Simulation summary

RbY2AgS4 (Cmcm, No. 63); r²SCAN+rVV10; volume: 24.3 Å³/atom
La2Bi4O9 (P21/c); r2SCAN meta-GGA; volume: 18.1 Å³/atom
In2S5 (P21/c, No. 14); r2SCAN meta-GGA; volume: 28.5 Å³/atom
CdSnAsP (Cc, No. 9); r²SCAN+rVV10; volume: 26.5 Å³/atom
CuV2Te4 (Fd-3m, No. 227); r²SCAN+rVV10; volume: 25.0 Å³/atom
Ir4Ge (Cmmm, No. 65); r2SCAN meta-GGA; volume: 15.3 Å³/atom
BaTi4O6 (P4/mmm, No. 123); r²SCAN+U; volume: 12.2 Å³/atom
CaMg2Bi2 (P-3m1); HSE06 hybrid DFT; volume: 30.1 Å³/atom; vs experiment: volume = 29.57 Å³/atom (173 K, diffraction)
Rb24Pb7AsF48 (P1, No. 1); r2SCAN meta-GGA; volume: 20.1 Å³/atom
LiCr3O8 (Pnnm, No. 58); HSE06 hybrid DFT; volume: 11.9 Å³/atom
BaCaLaBiO6 (P42/nnm, No. 134); r²SCANh; volume: 15.3 Å³/atom
Ti6AlSi (P-6m2, No. 187); r2SCAN meta-GGA; volume: 16.0 Å³/atom
Y6Bi17WO36 (P1, No. 1); r2SCAN meta-GGA; volume: 17.2 Å³/atom
Sc11Mg9Ni4 (Cmmm, No. 65); r²SCAN+rVV10; volume: 20.5 Å³/atom
CdGaPS (R3m); HSE06+D3; volume: 21.8 Å³/atom
La2SnO (Cmcm, No. 63); r²SCAN+rVV10; volume: 27.3 Å³/atom
Y3Fe2Ru4 (P-1); r2SCAN meta-GGA; volume: 17.4 Å³/atom
YCu2Sb2 (Cmcm, No. 63); r2SCAN meta-GGA; volume: 20.6 Å³/atom
cubic spinel AgIn5S8 (F-43m, No. 216); r²SCAN+rVV10; volume: 22.7 Å³/atom
AgHC2O2 (P21/c); r²SCAN+rVV10; volume: 10.6 Å³/atom
Ca8La8NiCo7Nb8O48 (P1, No. 1); r²SCAN+U; volume: 12.4 Å³/atom
Ti7Sn4 (R-3m, No. 166); r2SCAN meta-GGA; volume: 19.2 Å³/atom
Cu2ZnSnSeS3 (P1, No. 1); HSE06 hybrid DFT; volume: 21.0 Å³/atom
CdSnN2 (Pmc21, No. 26); r2SCAN meta-GGA; volume: 15.6 Å³/atom